Simulation summary

Within r²SCAN, the (100) surface of CuCd2InS4 (I-42m) (8.5 Å film) is found to have an electron affinity of 3.9 eV.

Within r2SCAN+D3(BJ)+SOC, the (110) surface of IrRhZnSi (F-43m) (8.4 Å film) is found to have a surface energy of 1.8 J/m².

A neutral Y vacancy in Y2Pt3CuGe4 (P-4m2) (30-atom cell) was studied in r²SCAN, where its mean outward shift of the defect site's first shell of neighbours equals -0.004 Å and its largest shift of a host atom equals 0.063 Å.

Within r²SCAN, gallium at the aluminum position (site 2 of 2) in Al2CuAg3 (P3m1, #156) (on 1 of 8 sublattice sites) is found to have a lattice constant a of 2.864 Å, a lattice constant c of 13.46 Å, a mean distance from the doped site to its 12 nearest neighbours of 2.840 Å and a change in volume per atom of 0.279 %.

Within HSE06, a (110)-oriented film of CuSr2 (roughly 8 Å in thickness, outermost Cu sites occupied by Mg) is found to have a work function of 2.9 eV.

Within HSE06, a neutral gold-on-antimony antisite in In2Au4SbBi (I4/mmm, #139) (supercell size: 32 atoms, reference: pure elements) (remark: doubtful: it includes the strain energy of another functional's geometry) is found to have a formation energy of 0.6 eV.

A neutral Sc vacancy (10-fold site) in Sc4InS2 (Cmcm) (28-atom cell) was studied in PBEsol (remark: doubtful: it relaxed to a cell whose proportions differ from the given one's by over 8%), where its density of states within about 0.4 eV of the Fermi level equals 0.663 states/eV per atom.

A (010)-oriented surface of HgAg2GeS3Te (Cm, #8) (12.0-Å-thick slab) was studied in WC (remark: doubtful: it includes the strain energy of another functional's geometry), where its surface energy equals 0.4 J/m².

Within HSE06, a (110)-oriented surface of Ni3Ca2O8 (C2/m, #12) (15.0-Å-thick slab) is found to have a computed smallest direct gap of 2.073 eV.

A (010)-oriented surface of In5Au3Sb (Imm2, #44) (20.9-Å-thick slab) was studied in r²SCAN, where its work function equals 4.2 eV.

Within rev-vdW-DF2, In4SnMgSe8 (R3m, #160) is found to have a density of states within about 0.4 eV of the Fermi level of 0.226 states/eV per atom.

Within r²SCAN, the (110) surface of Ba2SrSeO6 (Fm-3m) (8.8 Å film) is found to have a surface energy of 1.3 J/m².

A (010)-oriented surface of OsCs2O2F4 (C2/m, #12) (9.5-Å-thick slab) was studied in HSEsol+SOC, where its computed band gap equals 2.6 eV.

Within r²SCAN, WCoPt (Imm2) is found to have a formation energy of -0.1 eV per atom.

Within HSE06, a (010)-oriented surface of MoTi3C4 (C2/m, #12) (6.1-Å-thick slab) (remark: doubtful: it includes the strain energy of another functional's geometry) is found to have a surface energy of 3.6 J/m².

Within vdW-DF3-opt1, AuV4SiB2 (Amm2, #38) is found to have a density of states within about 0.4 eV of the Fermi level of 0.625 states/eV per atom.

Within SCAN+rVV10, the (110) surface of SrV2O6 (C2/m) (10.0 Å film) (remark: doubtful: it includes the strain energy of another functional's geometry) is found to have a surface energy of 0.7 J/m².

In experiments on Al4NiGdGe2 (R-3m), a = 4.095, c = 30.973 Å (polycrystal, Guinier powder X-ray diffraction). Within PBEsol, Al4NiGdGe2 (R-3m, #166) is found to have a lattice constant a of 4.066 Å and a lattice constant c of 30.73 Å.

A (010)-oriented surface of RuSb (Pnma, #62) (5.7-Å-thick slab) was studied in r²SCAN, where its work function equals 4.6 eV.

TaWMo2 (Imm2) was studied in SevenNet-l3i5 (machine-learned potential), where its formation energy equals -0.2 eV per atom.

VMoS3Te (P3m1, #156) was studied in TM, where its density of states within about 0.4 eV of the Fermi level equals 0.311 states/eV per atom, its spin polarisation near the Fermi level equals -34.33 % and its largest spin moment on one atom equals 0.891 μB.

Within TASK, the neutral cesium vacancy (14-fold site) in Sr2Cs2AsSb (P4mm, #99) (supercell size: 24 atoms) is found to have a net spin moment of the cell of 0.945 μB and a largest spin moment on one atom of 0.065 μB.

L21 InAg2Er was studied in r²SCAN, where its net magnetic moment equals 0.7 μB per atom.

CdHgZnS3 (C2) was studied in PET-OMAD-S+D3(BJ) (machine-learned potential), where its formation energy equals -0.5 eV per atom.

A (001)-oriented surface of Ga4Fe4Y3 (I-43m, #217) (3.6-Å-thick slab) was studied in PBEsol, where its density of states within about 0.2 eV of the Fermi level equals 1.044 states/eV per atom, its spin polarisation near the Fermi level equals -24.05 % and its largest spin moment on one atom equals 2.152 μB.

Within BEEF-vdW, a (100)-oriented surface of CoTi2 (I4/mmm, #139) (11.8-Å-thick slab) is found to have a density of states within about 0.2 eV of the Fermi level of 1.079 states/eV per atom, a spin polarisation near the Fermi level of -1.48 % and a largest spin moment on one atom of 0.737 μB.

Mo4Ta5 (P-3m1, #164) was studied in optB88-vdW, where its density of states within about 0.4 eV of the Fermi level equals 0.794 states/eV per atom.

Within HISS, a (110)-oriented surface of Mo2V9 (C2/m, #12) (7.9-Å-thick slab) (remark: doubtful: it includes the strain energy of another functional's geometry) is found to have a surface energy of 2.9 J/m².

Within HSE06, the (11-20) surface of HfZrAsP (P-3m1) (7.4 Å film) is found to have a computed band gap of 0.0 eV.

Cobalt at the palladium position (site 1 of 5) in Pd12Hf3Mg (P4/mmm, #123) (on 1 of 24 sublattice sites) was studied in PBEsol (remark: doubtful), where its density of states within about 0.4 eV of the Fermi level equals 0.370 states/eV per atom.

Nickel at the rhodium position in a sheet of RhSbS3 (on 1 of 8 sublattice sites) was studied in optPBE-vdW, where its work function equals 5.4 eV.

Within r²SCAN, Sc2Pd3Au4 (C2/m) is found to have a mean distance from Sc to its 12 nearest neighbours of 2.880 Å.